compound & symmetry & system & method & remark & volume [Å³/atom] & experimental value \\
\hline
CoAgCu & P3m1 & - & DFT (PBEsol) & not the ground state & 13 & - \\
InGaBN3 & Cm & - & PET-OMAD-S+D3(BJ) (machine-learned potential) & - & 10 & - \\
AlCNi3 & Pm-3m & - & DFT (PBEsol) & - & 10 & - \\
ordered PdGe0.4Si0.6 & C2/m & - & PET-OMAD-S (machine-learned potential) & - & 15 & - \\
monoclinic BaBiO3 & C2/m & under biaxial strain of +1% in the (100) plane & r²SCAN+D4 & - & 17 & unstrained BaBiO3 (C2/m): volume = 16.51 Å³/atom (diffraction) \\
Fe3Pd & P-3m1 & - & DFT (PBEsol) & - & 12 & Fe3Pd (Pm-3m): volume = 13.91 Å³/atom (diffraction) \\
ordered BaHf0.5Zr0.25Ti0.25O3 & I4mm & -0.5% [100] uniaxial strain & DFT (PBE) & - & 14 & - \\
Li2PdS2 & Immm & - & DFT (PBE) & - & 18 & - \\
ordered Cd0.75Hg0.25S0.5Se0.5 & Pmm2 & - & Stillinger-Weber (force field) & - & 26 & - \\
ZrTa2C3 & C2/m & - & MACE-MPA-0 (machine-learned potential) & - & 12 & - \\
RhCo4Ni & Cm & under biaxial strain of +2% in the (001) plane & PET-OMat-S (machine-learned potential) & - & 12 & - \\
Na3NbO8 & I-42m & - & MACE-MPA-0 (machine-learned potential) & - & 14 & - \\
CuAlO2 & P4/mmm & - & DFT (LDA) & - & 10 & CuAlO2 (R-3m): volume = 10.04 Å³/atom (diffraction) \\
Ge2SbInS5 & P3m1 & - & r²SCAN+rVV10+SOC & - & 22 & - \\
ScSbSe2Te & R3m & - & r²SCAN+rVV10 & - & 27 & - \\
ScVZn2 & P4/mmm & - & SevenNet-l3i5 (machine-learned potential) & - & 16 & - \\